Calculations on MoO8V2 (space group Cmm2) (+1% (001) biaxial strain) with DFT-LDA yield an atomic volume of 12.4 Å³/atom. In the lab, unstrained MoO8V2 (Cmm2) shows a volume of 13.18 Å³/atom (diffraction). With GGA-PBEsol, we obtain for Cu3Ru5 (space group Amm2) an atomic volume of 12.8 Å³/atom. With DFT-LDA, we obtain for PtTe2 (space group Fd-3m) an atomic volume of 27.5 Å³/atom. When PtTe2 (P-3m1) is measured, the volume is 24.43 Å³/atom (diffraction). Calculations on Ga2S3 (space group Cm) with GGA-PBEsol yield an atomic volume of 23.5 Å³/atom. Experimentally, Ga2S3 (Cc) has a volume of 21.34 Å³/atom (294 K, diffraction).